Formula	Space group	Functional	Remark	Result	measured
LaY7O12	C2/c	HSE06 hybrid DFT	-	lattice thermal conductivity along the a axis at 300 K from the Boltzmann transport equation with HSE06 7.88 W/m·K; lattice thermal conductivity along the b axis at 300 K from the Boltzmann transport equation with HSE06 7.83 W/m·K; c-axis κ_l at T = 300 K obtained by solving the BTE at the HSE06 level 7.86 W/m·K; MFP below which phonons contribute 50% of κ_lat at 300 K (HSE06, BTE) 98.4 nm; isotopically pure mean κ_L at 300 K (HSE06, BTE) 7.85 W/m·K; four-phonon scattering fraction for heat-carrying phonons at 300 K (BTE, HSE06) 3.0 %	-
Rb3Ca2VMo2O12	C2	HSE06 hybrid DFT	-	lattice thermal conductivity along the a axis at 300 K from the Boltzmann transport equation with HSE06 0.83 W/m·K; lattice thermal conductivity along the b axis at 300 K from the Boltzmann transport equation with HSE06 0.75 W/m·K; c-axis κ_l at T = 300 K obtained by solving the BTE at the HSE06 level 0.89 W/m·K; MFP below which phonons contribute 50% of κ_lat at 300 K (HSE06, BTE) 11.3 nm; isotopically pure mean κ_L at 300 K (HSE06, BTE) 0.84 W/m·K; four-phonon scattering fraction for heat-carrying phonons at 300 K (BTE, HSE06) 18.5 %	-
HfSnO4	P21212	HSE06 hybrid DFT	-	lattice thermal conductivity along the a axis at 300 K from the Boltzmann transport equation with HSE06 16.02 W/m·K; lattice thermal conductivity along the b axis at 300 K from the Boltzmann transport equation with HSE06 15.39 W/m·K; c-axis κ_l at T = 300 K obtained by solving the BTE at the HSE06 level 9.89 W/m·K; MFP below which phonons contribute 50% of κ_lat at 300 K (HSE06, BTE) 68.5 nm; isotopically pure mean κ_L at 300 K (HSE06, BTE) 13.95 W/m·K; four-phonon scattering fraction for heat-carrying phonons at 300 K (BTE, HSE06) 2.8 %	-
Lu2MoO6	P321	HSE06 hybrid DFT	-	lattice thermal conductivity along the a axis at 300 K from the Boltzmann transport equation with HSE06 1.34 W/m·K; lattice thermal conductivity along the b axis at 300 K from the Boltzmann transport equation with HSE06 1.34 W/m·K; c-axis κ_l at T = 300 K obtained by solving the BTE at the HSE06 level 2.02 W/m·K; MFP below which phonons contribute 50% of κ_lat at 300 K (HSE06, BTE) 11.1 nm; isotopically pure mean κ_L at 300 K (HSE06, BTE) 1.57 W/m·K; four-phonon scattering fraction for heat-carrying phonons at 300 K (BTE, HSE06) 7.0 %	-
half-Heusler ScNiSb	-	HSE06 hybrid DFT	-	lattice thermal conductivity along the a axis at 300 K from the Boltzmann transport equation with HSE06 14.43 W/m·K; lattice thermal conductivity along the b axis at 300 K from the Boltzmann transport equation with HSE06 14.43 W/m·K; c-axis κ_l at T = 300 K obtained by solving the BTE at the HSE06 level 14.43 W/m·K; MFP below which phonons contribute 50% of κ_lat at 300 K (HSE06, BTE) 43.5 nm; isotopically pure mean κ_L at 300 K (HSE06, BTE) 14.94 W/m·K; four-phonon scattering fraction for heat-carrying phonons at 300 K (BTE, HSE06) 4.1 %	thermal conductivity = 8.1 W/(m K) (295 K, measured total)
TiGeO4	Cmmm	HSE06 hybrid DFT	-	lattice thermal conductivity along the a axis at 300 K from the Boltzmann transport equation with HSE06 14.15 W/m·K; lattice thermal conductivity along the b axis at 300 K from the Boltzmann transport equation with HSE06 16.13 W/m·K; c-axis κ_l at T = 300 K obtained by solving the BTE at the HSE06 level 26.87 W/m·K; MFP below which phonons contribute 50% of κ_lat at 300 K (HSE06, BTE) 25.2 nm; isotopically pure mean κ_L at 300 K (HSE06, BTE) 19.34 W/m·K; four-phonon scattering fraction for heat-carrying phonons at 300 K (BTE, HSE06) 6.8 %	-
MoGeAs	C2/m	HSE06 hybrid DFT	without scattering by electrons	lattice thermal conductivity along the a axis at 300 K from the Boltzmann transport equation with HSE06 13.41 W/m·K; lattice thermal conductivity along the b axis at 300 K from the Boltzmann transport equation with HSE06 13.77 W/m·K; c-axis κ_l at T = 300 K obtained by solving the BTE at the HSE06 level 10.97 W/m·K; isotopically pure mean κ_L at 300 K (HSE06, BTE) 13.09 W/m·K; largest eigenvalue of the κ_l tensor at 300 K (HSE06 + BTE) 13.77 W/m·K	-
BaAu2SnTe4	P-421c	HSE06 hybrid DFT	-	lattice thermal conductivity along the a axis at 300 K from the Boltzmann transport equation with HSE06 0.33 W/m·K; lattice thermal conductivity along the b axis at 300 K from the Boltzmann transport equation with HSE06 0.33 W/m·K; c-axis κ_l at T = 300 K obtained by solving the BTE at the HSE06 level 0.17 W/m·K; MFP below which phonons contribute 50% of κ_lat at 300 K (HSE06, BTE) 4.6 nm; isotopically pure mean κ_L at 300 K (HSE06, BTE) 0.28 W/m·K; four-phonon scattering fraction for heat-carrying phonons at 300 K (BTE, HSE06) 25.6 %	-
Zn2HfTiN4	Pmn21	HSE06 hybrid DFT	-	lattice thermal conductivity along the a axis at 300 K from the Boltzmann transport equation with HSE06 21.80 W/m·K; lattice thermal conductivity along the b axis at 300 K from the Boltzmann transport equation with HSE06 18.73 W/m·K; c-axis κ_l at T = 300 K obtained by solving the BTE at the HSE06 level 18.50 W/m·K; MFP below which phonons contribute 50% of κ_lat at 300 K (HSE06, BTE) 186.1 nm; isotopically pure mean κ_L at 300 K (HSE06, BTE) 20.12 W/m·K; four-phonon scattering fraction for heat-carrying phonons at 300 K (BTE, HSE06) 4.2 %	-
ScGa2RhO6	P-1	HSE06 hybrid DFT	-	lattice thermal conductivity along the a axis at 300 K from the Boltzmann transport equation with HSE06 21.40 W/m·K; lattice thermal conductivity along the b axis at 300 K from the Boltzmann transport equation with HSE06 32.43 W/m·K; c-axis κ_l at T = 300 K obtained by solving the BTE at the HSE06 level 23.47 W/m·K; MFP below which phonons contribute 50% of κ_lat at 300 K (HSE06, BTE) 149.8 nm; isotopically pure mean κ_L at 300 K (HSE06, BTE) 26.13 W/m·K; four-phonon scattering fraction for heat-carrying phonons at 300 K (BTE, HSE06) 3.3 %	-
Au2S	Pn-3m	HSE06 hybrid DFT	-	lattice thermal conductivity along the a axis at 300 K from the Boltzmann transport equation with HSE06 4.75 W/m·K; lattice thermal conductivity along the b axis at 300 K from the Boltzmann transport equation with HSE06 4.75 W/m·K; c-axis κ_l at T = 300 K obtained by solving the BTE at the HSE06 level 4.75 W/m·K; MFP below which phonons contribute 50% of κ_lat at 300 K (HSE06, BTE) 15.7 nm; isotopically pure mean κ_L at 300 K (HSE06, BTE) 4.75 W/m·K; four-phonon scattering fraction for heat-carrying phonons at 300 K (BTE, HSE06) 31.0 %	-
Ca5V3O13	P63/m	HSE06 hybrid DFT	without scattering by spins	lattice thermal conductivity along the a axis at 300 K from the Boltzmann transport equation with HSE06 1.85 W/m·K; lattice thermal conductivity along the b axis at 300 K from the Boltzmann transport equation with HSE06 1.85 W/m·K; c-axis κ_l at T = 300 K obtained by solving the BTE at the HSE06 level 2.18 W/m·K; isotopically pure mean κ_L at 300 K (HSE06, BTE) 1.98 W/m·K; largest eigenvalue of the κ_l tensor at 300 K (HSE06 + BTE) 2.18 W/m·K	-
GaP (gallium phosphide)	-	HSE06 hybrid DFT	-	lattice thermal conductivity along the a axis at 300 K from the Boltzmann transport equation with HSE06 106.38 W/m·K; lattice thermal conductivity along the b axis at 300 K from the Boltzmann transport equation with HSE06 106.38 W/m·K; c-axis κ_l at T = 300 K obtained by solving the BTE at the HSE06 level 106.38 W/m·K; MFP below which phonons contribute 50% of κ_lat at 300 K (HSE06, BTE) 798.1 nm; isotopically pure mean κ_L at 300 K (HSE06, BTE) 118.26 W/m·K; four-phonon scattering fraction for heat-carrying phonons at 300 K (BTE, HSE06) 15.0 %	thermal conductivity = 0.77 W/(cm K), or 77 W/(m K) (cubic, 300 K), thermal conductivity = 1.09 W/(cm K) (290 K, transient method)
MgMnB2O5	P-1	HSE06 hybrid DFT	without scattering by spins	lattice thermal conductivity along the a axis at 300 K from the Boltzmann transport equation with HSE06 5.42 W/m·K; lattice thermal conductivity along the b axis at 300 K from the Boltzmann transport equation with HSE06 4.37 W/m·K; c-axis κ_l at T = 300 K obtained by solving the BTE at the HSE06 level 4.07 W/m·K; isotopically pure mean κ_L at 300 K (HSE06, BTE) 4.73 W/m·K; largest eigenvalue of the κ_l tensor at 300 K (HSE06 + BTE) 5.76 W/m·K	-
Cu2FeSiSe4	I-42m	HSE06 hybrid DFT	without scattering by spins	lattice thermal conductivity along the a axis at 300 K from the Boltzmann transport equation with HSE06 5.24 W/m·K; lattice thermal conductivity along the b axis at 300 K from the Boltzmann transport equation with HSE06 5.24 W/m·K; c-axis κ_l at T = 300 K obtained by solving the BTE at the HSE06 level 4.53 W/m·K; isotopically pure mean κ_L at 300 K (HSE06, BTE) 5.06 W/m·K; largest eigenvalue of the κ_l tensor at 300 K (HSE06 + BTE) 5.24 W/m·K	-
CsCuO	Pnma	HSE06 hybrid DFT	-	lattice thermal conductivity along the a axis at 300 K from the Boltzmann transport equation with HSE06 0.49 W/m·K; lattice thermal conductivity along the b axis at 300 K from the Boltzmann transport equation with HSE06 1.75 W/m·K; c-axis κ_l at T = 300 K obtained by solving the BTE at the HSE06 level 0.49 W/m·K; MFP below which phonons contribute 50% of κ_lat at 300 K (HSE06, BTE) 2.7 nm; isotopically pure mean κ_L at 300 K (HSE06, BTE) 0.97 W/m·K; four-phonon scattering fraction for heat-carrying phonons at 300 K (BTE, HSE06) 25.7 %	-
Mg2Si5N8	Cc	HSE06 hybrid DFT	-	lattice thermal conductivity along the a axis at 300 K from the Boltzmann transport equation with HSE06 11.49 W/m·K; lattice thermal conductivity along the b axis at 300 K from the Boltzmann transport equation with HSE06 7.87 W/m·K; c-axis κ_l at T = 300 K obtained by solving the BTE at the HSE06 level 13.55 W/m·K; MFP below which phonons contribute 50% of κ_lat at 300 K (HSE06, BTE) 190.5 nm; isotopically pure mean κ_L at 300 K (HSE06, BTE) 10.77 W/m·K; four-phonon scattering fraction for heat-carrying phonons at 300 K (BTE, HSE06) 7.9 %	-
fersmite (calcium metaniobate)	-	HSE06 hybrid DFT	-	lattice thermal conductivity along the a axis at 300 K from the Boltzmann transport equation with HSE06 2.93 W/m·K; lattice thermal conductivity along the b axis at 300 K from the Boltzmann transport equation with HSE06 2.86 W/m·K; c-axis κ_l at T = 300 K obtained by solving the BTE at the HSE06 level 5.58 W/m·K; MFP below which phonons contribute 50% of κ_lat at 300 K (HSE06, BTE) 18.3 nm; isotopically pure mean κ_L at 300 K (HSE06, BTE) 3.82 W/m·K; four-phonon scattering fraction for heat-carrying phonons at 300 K (BTE, HSE06) 6.7 %	-
Pb5Ti5O14	P1	HSE06 hybrid DFT	-	lattice thermal conductivity along the a axis at 300 K from the Boltzmann transport equation with HSE06 1.38 W/m·K; lattice thermal conductivity along the b axis at 300 K from the Boltzmann transport equation with HSE06 1.60 W/m·K; c-axis κ_l at T = 300 K obtained by solving the BTE at the HSE06 level 2.10 W/m·K; MFP below which phonons contribute 50% of κ_lat at 300 K (HSE06, BTE) 10.9 nm; isotopically pure mean κ_L at 300 K (HSE06, BTE) 1.71 W/m·K; four-phonon scattering fraction for heat-carrying phonons at 300 K (BTE, HSE06) 18.2 %	-
NbSbO5	P21/c	HSE06 hybrid DFT	-	lattice thermal conductivity along the a axis at 300 K from the Boltzmann transport equation with HSE06 10.08 W/m·K; lattice thermal conductivity along the b axis at 300 K from the Boltzmann transport equation with HSE06 14.05 W/m·K; c-axis κ_l at T = 300 K obtained by solving the BTE at the HSE06 level 16.41 W/m·K; MFP below which phonons contribute 50% of κ_lat at 300 K (HSE06, BTE) 70.4 nm; isotopically pure mean κ_L at 300 K (HSE06, BTE) 13.17 W/m·K; four-phonon scattering fraction for heat-carrying phonons at 300 K (BTE, HSE06) 3.0 %	-
NiGeO3	R-3	HSE06 hybrid DFT	without scattering by spins	lattice thermal conductivity along the a axis at 300 K from the Boltzmann transport equation with HSE06 17.63 W/m·K; lattice thermal conductivity along the b axis at 300 K from the Boltzmann transport equation with HSE06 17.63 W/m·K; c-axis κ_l at T = 300 K obtained by solving the BTE at the HSE06 level 15.58 W/m·K; isotopically pure mean κ_L at 300 K (HSE06, BTE) 17.32 W/m·K; largest eigenvalue of the κ_l tensor at 300 K (HSE06 + BTE) 17.63 W/m·K	-
rhombohedral lanthanum aluminate	-	HSE06 hybrid DFT	-	lattice thermal conductivity along the a axis at 300 K from the Boltzmann transport equation with HSE06 8.07 W/m·K; lattice thermal conductivity along the b axis at 300 K from the Boltzmann transport equation with HSE06 8.07 W/m·K; c-axis κ_l at T = 300 K obtained by solving the BTE at the HSE06 level 10.72 W/m·K; MFP below which phonons contribute 50% of κ_lat at 300 K (HSE06, BTE) 3.8 nm; isotopically pure mean κ_L at 300 K (HSE06, BTE) 8.96 W/m·K; four-phonon scattering fraction for heat-carrying phonons at 300 K (BTE, HSE06) 10.0 %	thermal conductivity = 0.32 W/(cm K) (single crystal, substrate at superconducting YBCO bolometer operating temperature), thermal conductivity = 9 W/(m K) (295 K)
CdGa4As4S	R3m	HSE06 hybrid DFT	-	lattice thermal conductivity along the a axis at 300 K from the Boltzmann transport equation with HSE06 20.33 W/m·K; lattice thermal conductivity along the b axis at 300 K from the Boltzmann transport equation with HSE06 20.33 W/m·K; c-axis κ_l at T = 300 K obtained by solving the BTE at the HSE06 level 10.29 W/m·K; MFP below which phonons contribute 50% of κ_lat at 300 K (HSE06, BTE) 107.5 nm; isotopically pure mean κ_L at 300 K (HSE06, BTE) 17.38 W/m·K; four-phonon scattering fraction for heat-carrying phonons at 300 K (BTE, HSE06) 12.1 %	-
NaZnSb (sodium zinc antimonide)	P4/nmm	HSE06 hybrid DFT	without scattering by electrons	lattice thermal conductivity along the a axis at 300 K from the Boltzmann transport equation with HSE06 2.14 W/m·K; lattice thermal conductivity along the b axis at 300 K from the Boltzmann transport equation with HSE06 2.14 W/m·K; c-axis κ_l at T = 300 K obtained by solving the BTE at the HSE06 level 0.91 W/m·K; isotopically pure mean κ_L at 300 K (HSE06, BTE) 1.73 W/m·K; largest eigenvalue of the κ_l tensor at 300 K (HSE06 + BTE) 2.14 W/m·K	thermal conductivity = 1.5 W/(m K) (polycrystal, 100% dense, 295 K, less the electrons' part, total less Wiedemann-Franz part)